GaAl4Sb5 [I-4m2], (100) surface, 4.4 Å film by hybrid DFT (HSE06) => calculated smallest direct gap 1.989 eV [experiment: Al0.8Ga0.2Sb (alloy, F-43m): band gap 1.49 eV (300 K, cast ingot, p-type 8.6e17 to 2.8e18 cm-3, optical)]
Cd2 Hg1 Mg1 Te4, film, in (112̄0) orientation,, ca. 9 Å thick, outermost tellurium exchanged for sulfur by DFT (LDA) => calculated smallest direct gap 0.903 eV
(010) rhombohedral Hg2 Se4 Te1 Zn3 surface [R3m], slab thickness = 6.3 Å by hybrid DFT (HSE06) => calculated smallest direct gap 1.953 eV
InAlAsSb [Pmn21], (100) surface, 19.5 Å film by HSE12 => calculated smallest direct gap 1.765 eV
LuH2O2Cl [P21/m], (010) surface, 5.2 Å film by hybrid DFT (HSE06) => calculated smallest direct gap 5.806 eV
monoclinic Hf2 S8 Sn1 Zr1 [Pm] by r2SCAN+rVV10 => calculated smallest direct gap 1.474 eV
orthorhombic Mg1 O3 Zn2 [C222₁] by SOGGA => calculated smallest direct gap 1.377 eV [experiment: Mg1 O3 Zn2 (alloy, P63mc): band gap 3.99 eV (film, optical transmission)]
monoclinic Lu₂Si₂O₇ (lutetium pyrosilicate) [P2₁/c], (010)-oriented surface, slab thickness = 5.3 Å by hybrid DFT (HSE06) => calculated smallest direct gap 5.139 eV [experiment: bulk Lu2Si2O7 (C2/m): optical gap 7.15 eV (10 K, exciton peak in synchrotron VUV luminescence excitation)]